## KMnCl3 (potassium manganese chloride) (P-1), point defect Cr_Mn, 1 in 6
hybrid DFT (HSE06) results
calculated widest gap in the density of states around EF: 3.928 eV
calculated E_LUMO − E_HOMO: 3.928 eV
total spin magnetic moment of the cell: 1 μ_B
largest local spin magnetic moment μ_spin: 4.467 μ_B

## ZrRuAu2 (P4/mmm)
DFT (r2SCAN) results
lattice parameter a: 3.924 Å
unit cell dimension c: 4.392 Å

## heazlewoodite-type trinickel diselenide (10-10) surface, 8.6 Å film
hybrid DFT (HSE06) results
average DOS within approximately ±0.2 eV of the Fermi level: 0.283 states/eV per atom

## Cs3YF6 (P-1), point defect O_F (site 1 of 3), 1 in 18
DD-r2SCANH results
calculated E_LUMO − E_HOMO: 7.780 eV
total spin magnetic moment of the cell: 1 μ_B
largest local spin magnetic moment μ_spin: 0.910 μ_B

## SrCrMn2F8 (Cmmm)
DFT-PBEsol results
remark: not the ground state; doubtful
hole conductivity effective mass (directional harmonic mean): 2.795 m_0

## B3P2Sb (P3m1), point defect Va_B[0] (site 5 of 6), 48-atom cell
hybrid DFT (HSE06) results
remark: doubtful: a hybrid seldom loses a moment, so this one has probably kept a false state from its start
calculated widest gap in the density of states around EF: 0.414 eV
calculated E_LUMO − E_HOMO: 0.000 eV
total spin magnetic moment of the cell: 0.000 μ_B
largest local spin magnetic moment μ_spin: 0.000 μ_B

## ordered Ba0.5Sr0.25Ca0.25S (P2/m), point defect Se_S (next to 3 Ba, 2 Ca and 1 Sr), 6.25% Se
HSEsol results
calculated widest gap in the density of states around EF: 2.908 eV
calculated E_LUMO − E_HOMO: 2.908 eV

## wolframite-type NiMoO4 (P2/c), Be substituting for Ni, 1 in 4
DFT-PBEsol results
remark: not the ground state
total spin magnetic moment of the cell: 6 μ_B
largest local spin magnetic moment μ_spin: 1.497 μ_B

## Hf2TaSSe5, isolated sheet
BEEF-vdW results
average DOS within approximately ±0.4 eV of the Fermi level: 0.353 states/eV per atom

## IrPTe (001) surface (P21/c), 9.1 Å film
DFT (LDA) results
vacuum work function: 4.9 eV

## MgMoFe4 (F-43m), point defect Mo_Fe[0], 24-atom cell
DFT-PBEsol results
remark: doubtful
average DOS within approximately ±0.4 eV of the Fermi level: 1.020 states/eV per atom
DOS spin polarization near EF: -6.49 %
total spin magnetic moment of the cell: 19.89 μ_B
largest local spin magnetic moment μ_spin: 1.583 μ_B

## Pb2AsI (R3m), point defect As_Pb[0] (3-fold site), 28-atom cell
r2SCAN+SOC results
average DOS within approximately ±0.4 eV of the Fermi level: 0.223 states/eV per atom

## Y2HfP3 (110) surface (I4/mmm), 13.6 Å film
DFT-PBEsol results
vacuum work function: 3.6 eV

## Mo2Al (10-11) surface (P-3m1), 6.6 Å film
HSE12s results
vacuum work function: 3.9 eV

## Ti3C2O (C2/m), point defect Va_Ti[0] (site 1 of 2), 36-atom cell, from the pure elements
rev-vdW-DF2 results
remark: doubtful: it includes the strain energy of another functional's geometry
formation energy: 4.8 eV

## CsMnVCl6 (P312), point defect H_i[0], 27-atom cell
r2SCAN+rVV10 results
average DOS within approximately ±0.4 eV of the Fermi level: 0.189 states/eV per atom
DOS spin polarization near EF: 100 %
total spin magnetic moment of the cell: 22 μ_B
largest local spin magnetic moment μ_spin: 4.532 μ_B

## NaAuPbSe2 (P-1), Sb substituting for Pb, 1 in 6
hybrid DFT (HSE06) results
calculated widest gap in the density of states around EF: 1.066 eV
calculated E_LUMO − E_HOMO: 0.000 eV

## CaMgAu2 (10-10) surface (R-3m), 9.4 Å film
DFT-PBEsol results
average DOS within approximately ±0.2 eV of the Fermi level: 0.422 states/eV per atom

## FrTlCl3, (110)-oriented slab, about 8 Å thick, with F for the outermost Cl
DFT-PBEsol results
electron affinity (EA): 3.9 eV

## Zr2TiMoC4 (C2/m), point defect Zr_Ti[0], 32-atom cell, from the pure elements
DFT (LDA) results
remark: doubtful: it includes the strain energy of another functional's geometry
formation energy: -0.2 eV

## LaZrCu (Cmcm), (100) surface, 10.1 Å film
DFT (r2SCAN) results
average DOS within approximately ±0.2 eV of the Fermi level: 1.066 states/eV per atom

## Y4PtSe2S (P2/m), point defect La_Y (next to 2 Pt, 1 S and 3 Se), 1 in 16
r2SCAN+SOC results
average DOS within approximately ±0.4 eV of the Fermi level: 0.515 states/eV per atom

## SrCuCo2F8 (010) surface (Cmmm), 7.2 Å film
hybrid DFT (HSE06) results
electron affinity (EA): 4.9 eV

## Au2Ag3Zn6 (C2/m)
GAM results
remark: doubtful
average DOS within approximately ±0.4 eV of the Fermi level: 0.297 states/eV per atom

## weberite (Na2MgAlF7), point defect S_F (next to 1 Al), 1 in 28
SevenNet-0 (machine-learned potential) results
substitution energy E_sub: 5.5 eV

## ordered YAs0.5Sb0.5 (11-20) surface (P63/mmc), 8.3 Å film
HSEsol results
remark: doubtful: this k-mesh is coarse for a metal
valence band maximum below the vacuum level: 4.2 eV

## Ga4Bi3Sb (P-43m)
DFT (LDA) results
formation enthalpy: 0.0 eV per atom

## rock-salt LuS (Fm-3m)
DFT-PBEsol results
average volume per atom: 19 A^3/atom
measured: volume = 18.85 Å³/atom (diffraction)

## Sr5SnSe6 (010) surface (C2/m), 6.5 Å film
DFT (r2SCAN) results
nearest-neighbor distance averaged over all atoms: 3.060 Å
vertical distance between the film's topmost and bottommost nuclei: 4.373 Å
minimum nearest-neighbour distance: 3.025 Å

## In2S2Se (I41md), point defect P_S, 1 in 16
DFT (r2SCAN) results
substitution energy E_sub: 2.2 eV

## wurtzite InN (P63mc), (10-10) surface, 12.3 Å film
DFT (r2SCAN) results
surface energy per unit area: 1.4 J/m²

## CdHgTe2 (P3m1), (11-20) surface, 4.6 Å film
HSE03 results
remark: doubtful: it includes the strain energy of another functional's geometry
surface energy per unit area: 0.1 J/m²